Computed values

When Al2InGa3P6 in Cm is calculated with PET-MAD-S 1.6 (machine-learned potential), the VRH shear modulus G is 44.52 GPa, the E_VRH is 111.8 GPa, the maximum phonon frequency at Γ (simulation cell) is 441.6 cm⁻¹ and the E_mix (ref. InGaP2 and AlGaP2, both Cm) is 5.168 meV atom⁻¹.
We ran DFT (LDA) on an ultrathin sheet of NbWS4 in C2/m (thickness 1 layer) and found that its work function is 6.07 eV.
We ran MACE-MPA-0 (machine-learned potential) on ordered Si0.625Ge0.375 in P-43m and found that its bulk elastic modulus is 77 GPa.
We ran HSE06@PBE on the (1 0 0) surface of ordered Si0.5Ge0.5 in Imm2 (slab thickness 3.9 Å, H-passivated) and found that its electron affinity is 2.55 eV.
We ran PET-OMAD-S (machine-learned potential) on MgAlInTiN4 in P3m1 and found that its VRH shear modulus G is 66.99 GPa, its E_VRH is 177.5 GPa, its maximum phonon frequency at Γ (simulation cell) is 672.2 cm⁻¹, its E_mix (ref. MgIn2TiN4 and MgAl2TiN4, both P-6m2) is 20.97 meV atom⁻¹, its Poisson's ratio (Voigt–Reuss–Hill average) is 0.325 and its longitudinal sound velocity vl (polycrystalline) is 7.439 km s⁻¹.
When the (0 1 0) surface of ZrTiNbN3 in Imm2 (film 4.4 angstroms in thickness) is calculated with DFT-PBE, the work function is 2.71 eV.
In experiments on GaAlO3 (alloy, R-3c), the band gap is 6.45 eV (film, XPS energy-loss onset). We ran WC on the (0001) surface of GaAlO3 in R-3 (17.9 Å film) and found that its calculated energy gap is 3.53 eV.
When ordered Al1.5Ga0.5O3 in Cm is calculated with DFT-PBE, the mean Ga–neighbor distance (4 nearest neighbors) is 1.979 Å and the mean Al–neighbor distance (4 nearest neighbors) is 1.830 Å.
When SnGeSi2O8 in P1 is calculated with RPBE (remark: doubtful: it includes the strain energy of another functional's geometry), the ΔHf is -1.87 eV atom⁻¹.
When TiMoN2 in P-6 is calculated with DFT (LDA), the average DOS within approximately ±0.4 eV of the Fermi level is 0.310 states/eV per atom.
When the (1 0 0) surface of PdNiB in Pmn21 (film 6.1 angstroms in thickness) is calculated with DFT-PBE, the γ_surf is 2.00 J m⁻².
We ran LAK on neutral Mg_La (18-fold site) in Mg17La2 in P63/mmc (La-rich limit, 38-atom supercell) (remark: doubtful: it includes the strain energy of another functional's geometry) and found that its energy of formation is 2.28 eV.
We ran hybrid DFT (HSE06) on a sheet of ScNbN2Br2 in Pmm2 (2 layers) and found that its calculated direct gap Eg,dir is 0.724 eV.
When the (1 1 0) surface of W (film 6.7 angstroms in thickness) is calculated with DFT-PBEsol, the mean nearest-neighbour (NN) spacing is 2.674 Å, the z_max − z_min of the slab's atomic positions is 4.318 Å and the min. internuclear distance is 2.674 Å.
We ran revPBE on Pb_V in VInB2O6 in R-3 (substituted fraction x = 1/4) and found that its net spin magnetic moment per cell is 5 Bohr magnetons and its largest single-site spin moment (m_max) is 1.598 Bohr magnetons.
When the (0 1 0) surface of TiNiGe2 in Pmn21 (film 11.8 angstroms in thickness) is calculated with DFT-PBE, the average DOS within approximately ±0.2 eV of the Fermi level is 0.582 states/eV per atom.